| formula | symmetry | system | functional | remark | result | measured |
|---|---|---|---|---|---|---|
| Hf2Si | - | (10-10) thin film, around 12 Å in thickness | HSE06 | - | theoretical energy gap 0.00 eV | - |
| Ti3NbC2N2 | Cmmm | neutral Ti vacancy (next to 2 C and 4 N), 32-atom cell | r²SCAN | - | density of states N(E) averaged over approximately EF ± 0.4 eV 0.286 states/eV per atom | - |
| CdZnSSe | P-4m2 | Te substituting for S, 1 in 8 | evGW0@PBEsol | - | theoretical largest spacing between adjacent energy levels near the Fermi level 1.637 eV; theoretical energy gap between occupied and unoccupied states 1.637 eV | Cd0.5Zn0.5S0.5Se0.5 (wurtzite, P63mc): band gap 2.45 eV (film, 300 K, optical transmission) |
| NbTaHf2Ge2 | Immm | (1 0 0) surface plane, slab thickness = 7.6 Å | r²SCAN | - | work function φ 4.11 eV | - |
| GaInP2 | R-3m | (11-20) surface plane, slab thickness = 9.9 Å | HSE06 | - | theoretical energy gap 1.20 eV | bulk GaInP2 (alloy, F-43m): band gap 1.9 eV (295 K) |
| InSc5Y2N8 | R3m | C_{N} (site 3 of 8), substitution level 1/24 | r2SCAN+D3(BJ) | - | net spin magnetisation per cell 1 Bohr magnetons; highest spin moment of any atom 0.558 Bohr magnetons | - |
| MnAlTe4 | P2/m | - | optB88-vdW | - | density of states N(E) averaged over approximately EF ± 0.2 eV 0.503 states/eV per atom; spin polarisation of the electronic states near the Fermi level 18.13 %; highest spin moment of any atom 3.085 Bohr magnetons | - |
| Y3MgN | R-3c | (10-10) surface plane, slab thickness = 5.9 Å | r²SCAN | - | mean nearest-neighbour distance 2.416 Å; vertical distance between the film's topmost and bottommost nuclei 5.755 Å; shortest interatomic distance 2.069 Å | - |
| RhSn2 | I4/mcm | Cd substituting for Sn, 1 in 16 | PBEsol+DMFT | - | maximum long-time d-shell magnetic moment in the paramagnetic phase 0.055 Bohr magnetons; instantaneous d-shell moment (maximum over sites) 1.156 Bohr magnetons | - |
| Ga7NAs6 | I-4m2 | Al_{Ga} (site 2 of 4), substitution level 1/14 | HSE06 | - | theoretical largest spacing between adjacent energy levels near the Fermi level 1.005 eV; theoretical energy gap between occupied and unoccupied states 1.005 eV | - |
| In2CdGeO6 | R3 | - | HSE06 | - | theoretical largest spacing between adjacent energy levels near the Fermi level 2.657 eV; theoretical energy gap between occupied and unoccupied states 2.657 eV | - |
| Ti2Ge | I4/mmm | - | HSE06 | - | density of states N(E) averaged over approximately EF ± 0.4 eV 0.735 states/eV per atom | - |
| NbKRb2O4 | I-42m | Ca_{K}, substitution level 1/4 | r²SCAN | doubtful | mean dopant–neighbour distance over the 4 closest atoms 2.422 Å | - |
| NbTaC2 | I41/amd | (1 0 1) surface plane, slab thickness = 11.9 Å | optB88-vdW | - | work function φ 4.08 eV | - |
| Al4InCo5 | P4/mmm | (1 1 0) surface plane, slab thickness = 6.0 Å | BEEF-vdW | - | work function φ 4.89 eV | - |
| YSeO3F | P21/m | (0 1 0) surface plane, slab thickness = 7.0 Å | HISS | - | theoretical min. direct gap 6.605 eV | - |
| D019 Ir3W | P63/mmc | Ta_{Ir}, substitution level 1/18 | HSE12 | - | density of states N(E) averaged over approximately EF ± 0.4 eV 0.377 states/eV per atom | - |
| KScTi2O6 | C2/c | (001) surface, 11.7 Å film | HSE06 | - | mean nearest-neighbour distance 1.895 Å; vertical distance between the film's topmost and bottommost nuclei 9.995 Å; shortest interatomic distance 1.764 Å | - |
| hexagonal Gd2O3 | P-3m1 | - | HISS | - | highest spin moment of any atom 6.914 Bohr magnetons | - |
| L12 Fe3Ge | - | Ti_{Ge}, substitution level 1/8 | PBEsol | doubtful | unit-cell parameter a 3.590 Å; mean dopant–neighbour distance over the 12 closest atoms 2.570 Å; volume change per atom 0.485 % | - |
| Ta2Si | Pnma | Ru_{Ta} (10-fold site), substitution level 1/16 | r²SCAN | - | substitution energy E_sub 0.58 eV | - |
| Au3Ca4Sb | I4/mmm | - | HSEsol | - | density of states N(E) averaged over approximately EF ± 0.4 eV 0.381 states/eV per atom | - |
| Fe3W2P | P63/mmc | (10-10) surface plane, slab thickness = 4.1 Å | r²SCAN | - | E_surf 3.07 J/m² | - |
| Zn3Pd2Ce | P6/mmm | Ni_{Zn}, substitution level 1/18 | PBEsol | - | density of states N(E) averaged over approximately EF ± 0.4 eV 1.830 states/eV per atom; spin polarisation of the electronic states near the Fermi level 42.23 %; net spin magnetisation per cell 4.828 Bohr magnetons; highest spin moment of any atom 0.623 Bohr magnetons | - |